PET-OMAD-S+D3(BJ) (machine-learned potential) gives C₆BrCl₂N₃O₆ (space group C2) (1.5 GPa) an average volume per atom of 14.6 Å3/atom.

v2-sregTM gives HfZrB (space group P2/m) (+1.6% biaxial strain in the (001) plane) a density of states within about 0.4 eV of the Fermi energy of 0.609 states/eV per atom.

r2SCAN predicts that BaSrCa₂Bi₂O (space group I4mm) has a compression modulus of 41 GPa.

BLYP predicts that Ba₂CdO₃ (space group Pnma) (remark: without LO-TO splitting) has a maximum zone-center phonon frequency (no LO-TO splitting) of 423 cm-1.

r2SCAN+D3(BJ) predicts that As2S3 (space group P21/m) (on the lattice of Sb2S3) has a mean NN distance of 2.332 Å and a mean As-site bond distance (CN = 5) of 2.570 Å.

B3LYP gives CH₇N₇O₄ (space group Pc) (+1.5% biaxial strain parallel to (001), zero out-of-plane strain) a calculated minimum direct band gap of 4.330 eV.

B3LYP gives Mg₂SnO₄ (magnesium orthostannate) (space group I4̄2d) a calculated minimum direct band gap of 4.165 eV.

r2SCAN predicts that FeAlGe (space group Pnma) has a calculated band gap Eg of 0.00 eV.

r2SCAN predicts that B2 HfRu (space group Pm3̄m) (+3% uniaxial deformation along [111]) has an average volume per atom of 17.0 Å3/atom. Experimentally, unstrained HfRu (Pm-3m) has a volume of 16.77 Å³/atom (diffraction).

r2SCAN+rVV10 predicts that WSn₂S₄Se₂ (space group P1) (atomic ordering with P1 symmetry) has an E_f of -0.54 eV atom⁻¹.

HSE06 gives Ti₃NiTe₆ (space group R3̄) a density of states within about 0.2 eV of the Fermi energy of 0.384 states/eV per atom.

r2SCAN gives Na₂HCl (space group P4/mmm) a compression modulus of 26 GPa.

r2SCAN gives PbHg₄S₃Se₂ (space group I4mm) a ρ of 8.924 g/cm^3, a mean NN distance of 2.682 Å, an a-axis length of 4.114 Å, a unit cell dimension c of 27.79 Å and a mean Hg-site bond distance (CN = 6) of 2.852 Å.

PBEsol predicts that Nb2MoAl (space group P4/mmm) has a density of states within about 0.4 eV of the Fermi energy of 0.749 states/eV per atom and a ΔE relative to the Fm3̄m configuration of -78.26 meV atom⁻¹.

SevenNet-l3i5 (machine-learned potential) gives Au₂Cu₃ (space group R3̄m) a Voigt–Reuss–Hill shear modulus of 27.62 GPa, an aggregate Young's modulus Y (VRH) of 77.64 GPa, an elastic tensor component C11 of 173.4 GPa, an elastic tensor component C12 of 122.3 GPa, an elastic tensor component C13 of 108.0 GPa and an elastic tensor component C33 of 210.1 GPa.

GFN1-xTB (tight binding) predicts that CuIr₇ (space group Fm3̄m) ((001)-plane biaxial strain: -1%) has an E_strain of 2.218 meV atom⁻¹ and an avg. in-plane stress (+ = tension) of -2.898 GPa.

mBJ predicts that SiC (carborundum) (space group P3m1) (+1.5% shear, axes [112̄0] and [0001]) has an energy at which optical absorption first reaches 10 per micrometre of 5.569 eV, a R(589 nm) of 18.64 %, an optical constant n at 589 nm of 2.520, an optical extinction coefficient at a wavelength of 589 nm of 0.000, an optical constant n at 193 nm of 3.817 and an optical extinction coefficient at a wavelength of 193 nm of 0.722. Experiment gives unstrained SiC (moissanite, P63mc) a refractive index of 2.67.

HSE06 gives C₃H₆CrN₂O₆ (space group P2₁/m) ((001)-plane biaxial strain: -2.25%) a calculated minimum direct band gap of 2.844 eV.

DD-RSH-CAM predicts that SnBrI (space group Pnma) (fixed SnClI cell) has a calculated minimum direct band gap of 3.067 eV.

r2SCAN predicts that LaAu₆Si₂ (space group P4/mmm) ((001)-plane biaxial strain: -0.8%) has an a-axis length of 4.407 Å, a unit cell dimension c of 8.659 Å, a ρ of 13.59 g/cm^3, a mean NN distance of 2.661 Å, a minimum first-shell distance around La of 3.263 Å and a d_max from La to its first coordination shell of 3.338 Å.

PET-OMat-S (machine-learned potential) gives kesterite Cu2ZnSnSe4 (space group I-4) (-1% uniaxial strain along [100]) an average volume per atom of 23.8 Å3/atom. Experiment gives unstrained Cu2ZnSnSe4 (I-42m) a volume of 22.93 Å³/atom (diffraction).

r2SCAN predicts that Al4InGaN2 (space group P-6m2) has a density of states within about 0.2 eV of the Fermi energy of 0.169 states/eV per atom.

DD-r2SCANH predicts that γ-gallium(II) selenide (space group R3m) (1.5 GPa) has a calculated minimum direct band gap of 2.004 eV. Measurements on GaSe (R3m) at ambient pressure find a band gap of 2.0 eV.

PBEsol gives Rh2CoPtAl4 (space group R-3m) (-2% biaxial strain in the (0001) plane) a density of states within about 0.2 eV of the Fermi energy of 0.524 states/eV per atom, a spin polarisation near the Fermi level of 17.55 %, a largest single-site spin moment (m_max) of 0.526 Bohr magnetons, an E_strain of 13.63 meV atom⁻¹ and an avg. in-plane stress (+ = tension) of -8.357 GPa.